First-principles data

GFN1-xTB (tight binding) predicts that Al3 As1 P2 (Imm2) has a GH of 35.37 GPa, an E_VRH of 90.70 GPa, an isotropic Poisson ratio (VRH) of 0.282, an empirical Vickers hardness estimate of 5.340 GPa, a longitudinal wave velocity of the polycrystalline aggregate of 6.436 km/s and an aggregate shear-wave velocity VS of 3.545 km/s.

DFT-PBE gives AlB2-type ZrB2 (P6/mmm) (-1.2% biaxial strain in the (0001) plane) a cell parameter a of 3.130 angstrom, a lattice constant c of 3.559 angstrom, a ρ of 6.205 g/cm^3, an average distance from each atom to its closest neighbor of 2.050 angstrom, a minimum first-shell distance around B of 1.807 angstrom and a maximum distance from B to its first-shell neighbors of 1.807 angstrom. As measured, unstrained ZrB2 (P6/mmm) has a density of 6.1 g/cm³ (pore-free). As measured, unstrained ZrB2 (hexagonal, P6/mmm) has a = 3.156, c = 3.537 Å.

DFT-PBEsol gives Fe1 Ni2 (Cmcm) a net magnetic moment μ of 1.3 μB per atom. In experiments on Fe1 Ni2 (alloy, Fm-3m), the saturation moment per atom is 1.444 μB (2 K, SQUID).

DFT-r2SCAN gives rutile GeO₂ a directional harmonic mean hole mass ⟨1/mh*⟩⁻¹ of 1.284 m₀.

PET-OMat-S (machine-learned potential) gives Ba2 Bi2 Pb1 (Cmc2₁) a GH of 7.81 GPa, an E_VRH of 20.63 GPa, an isotropic Poisson ratio (VRH) of 0.321, a longitudinal wave velocity of the polycrystalline aggregate of 2.064 km/s, an aggregate shear-wave velocity VS of 1.059 km/s and a Debye temperature from elastic constants of 100.9 K.

SevenNet-l3i5 (machine-learned potential) predicts that Pd1 Pt1 Si1 (Pm) (+1.5% biaxial strain in the (001) plane) has a strain energy Es of 3.112 meV atom⁻¹ and an average in-plane stress (tensile positive) of 2.183 GPa.

DFT-PBE gives Al4 Mn1 (Im3̄m) a maximum site-projected spin moment of 1.020 μ_B.

DFT (LDA) predicts that a 2D sheet of Cl2 P2 V1 Zr1 has an average DOS within approximately ±0.2 eV of the Fermi level of 0.735 states/eV per atom, a spin polarization ratio near the Fermi energy of 56.09 % and a maximum site-projected spin moment of 0.679 μ_B.

PET-OMat-S (machine-learned potential) predicts that kyawthuite (BiSbO₄) (+1% biaxial strain in the (001) plane) has a mean atomic volume of 14 Å³/atom. In experiments on unstrained BiSbO4 (C2/c), the volume is 12.86 Å³/atom (293 K, diffraction).

DFT-PBE gives Al1 C6 (P6/mmm) a ρ of 1.621 g/cm^3, an average distance from each atom to its closest neighbor of 1.722 angstrom, a cell parameter a of 4.268 angstrom, a lattice constant c of 6.431 angstrom and a ⟨dNN⟩ (Al site, 30-fold coordination) of 3.977 angstrom.

DFT (LDA) gives N7 Sc5 Y2 (R3̄m) (+3% biaxial strain in the (0001) plane, other dimensions held) an average distance from each atom to its closest neighbor of 2.308 angstrom, a minimum first-shell distance around Y of 2.386 angstrom and a maximum distance from Y to its first-shell neighbors of 2.387 angstrom.

DFT-r2SCAN predicts that Si (Pm-3m) has a mean atomic volume of 16 Å³/atom. Experimentally, Si (Fd-3m) has a volume of 20.02 Å³/atom (300 K, diffraction).

DFT-PBE gives Cd1 O2 Zn1 (R3m) an incompressibility of 126 GPa.

rev-vdW-DF2 gives S1 Se3 Sn1 V1 (P3m1) a ρ of 5.395 g/cm^3, an average distance from each atom to its closest neighbor of 2.579 angstrom, a cell parameter a of 3.633 angstrom, a lattice constant c of 11.81 angstrom and a ⟨dNN⟩ (Sn site, 6-fold coordination) of 2.688 angstrom.

DFT-PBEsol predicts that LaCuOS (P4/nmm) has a formation energy per atom of -2.1 eV atom⁻¹.

rVV10 predicts that WMo3O12 (Pm) (+1.5% uniaxial strain along [100]) has an average electron effective mass of 1.12 m₀.

DFT-HSE06 gives a 2D sheet of S3 Se4 Sn4 Te1 a calculated bandgap energy of 1.4 eV.

DFT-PBEsol gives NiSi2 (Fm-3m) an incompressibility of 160 GPa.

MACE-MPA-0+D3(BJ) (machine-learned potential) predicts that lithium formate monohydrate (LiCH₃O₃) (-0.5% biaxial strain in the (001) plane) has a strain energy Es of 0.043 meV atom⁻¹ and an average in-plane stress (tensile positive) of -0.141 GPa.

DFT-PBEsol gives Si1 Sn1 (P6₃mc) (+2% uniaxial strain along [1-100], other dimensions held) a strain energy Es of 3.704 meV atom⁻¹ and a uniaxial tensile stress (negative in compression) of 2.160 GPa.

DFT-PBEsol gives Ag5 Cu1 Sn2 (Pmm2) (-4.5% uniaxial strain along [100], other dimensions held) (remark: doubtful) a strain energy Es of 20.04 meV atom⁻¹.

DFT-PBEsol gives Ge1 Hf1 O4 (P4̄2₁m) a calculated bandgap energy of 2.2 eV.

MACE-MPA-0+D3(BJ) (machine-learned potential) gives Li2ClI (P4mm) a mean atomic volume of 23 Å³/atom.

DFT-r2SCAN gives Ag2 K3 O2 Rb3 (Pmmm) (remark: doubtful: it includes the strain energy of another functional's geometry) an energy relative to the P4̄m2 ordering of -2.154 meV atom⁻¹.